First-principles data

Calculations on BaSr23Sn4O32 in Cmmm, no. 65 with r2SCANh yield a magnetic moment of 0.00 Bohr magnetons per atom.
With r2SCAN, we obtain for Co4InGe6 in I-42m, no. 121 a magnetic moment of 0.00 Bohr magnetons per atom.
Calculations on Zr5N3 in C2/c with r2SCAN yield a magnetic moment of 0.00 Bohr magnetons per atom.
With r2SCAN, we obtain for Sm3AgN in Imma, no. 74 (remark: 4f moments left out) a magnetic moment of 0.00 Bohr magnetons per atom.
Calculations on Mn2NbS6 in C2/m, no. 12 with r2SCAN (remark: the magnetic order is undecided) yield a magnetic moment of 0.00 Bohr magnetons per atom.
With r2SCAN, we obtain for Ru2HfSi in Fm-3m a magnetic moment of 0.00 Bohr magnetons per atom.
With r2SCAN+rVV10, we obtain for ZnSnSb2 in I-42d, no. 122 a magnetic moment of 0.00 Bohr magnetons per atom.
With r2SCAN+rVV10, we obtain for CdAsO2Cl in P2_1/m, no. 11 a magnetic moment of 0.00 Bohr magnetons per atom.
Calculations on NbPd15Se32 in P1, no. 1 with r2SCAN yield a magnetic moment of 0.00 Bohr magnetons per atom.
Calculations on Hf3Zr2Ni2 in C2/m, no. 12 with r2SCAN yield a magnetic moment of 0.00 Bohr magnetons per atom.
Calculations on Tb2NiRh2 in Cmce, no. 64 with r2SCAN (remark: 4f moments left out) yield a magnetic moment of 0.00 Bohr magnetons per atom.
Calculations on ordered Hf0.25Ti0.75 in P6_3/mmc, no. 194 with PBEsol yield a magnetic moment of 0.00 Bohr magnetons per atom.
With r2SCAN+rVV10, we obtain for ZnIn2GeN4 in Pmn2_1, no. 31 a magnetic moment of 0.00 Bohr magnetons per atom.
Calculations on Fe2Pt5 in C2/c, no. 15 with r2SCAN yield a magnetic moment of 1.21 Bohr magnetons per atom.
Calculations on Sc17CrIr6O36 in P1, no. 1 with r2SCAN (remark: the magnetic order is undecided) yield a magnetic moment of 0.05 Bohr magnetons per atom.
Calculations on Zr3Cu4Ge6 in I4/mmm with r2SCAN yield a magnetic moment of 0.00 Bohr magnetons per atom.
Measurements on EuLu2O4 (Pnma) find a saturation moment per atom of 1 μB (powder, in a saturating field, 1.8 K, SQUID magnetization to 5 T). Calculations on EuLu2O4 in Pnma, no. 62 with r2SCAN (remark: the magnetic order is undecided) yield a magnetic moment of 0.00 Bohr magnetons per atom.
Calculations on PbLa24Ti11O60 in Pm with r2SCAN yield a magnetic moment of 0.00 Bohr magnetons per atom.
With r2SCAN, we obtain for TcAl4 in Cm, no. 8 a magnetic moment of 0.00 Bohr magnetons per atom.
With r2SCANh, we obtain for NbSi15B8P8 in C2, no. 5 a magnetic moment of 0.00 Bohr magnetons per atom.
Calculations on Pb3GeO5 in P2_1, no. 4 with r2SCAN yield a magnetic moment of 0.00 Bohr magnetons per atom.
Calculations on FeAlO4 in P2_1/c, no. 14 with r2SCAN yield a magnetic moment of 0.00 Bohr magnetons per atom.
Calculations on AuCu3-type YPd3 with PBEsol yield a magnetic moment of 0.00 Bohr magnetons per atom.
With r2SCAN, we obtain for LiCaSi2 in Pnma, no. 62 a magnetic moment of 0.00 Bohr magnetons per atom.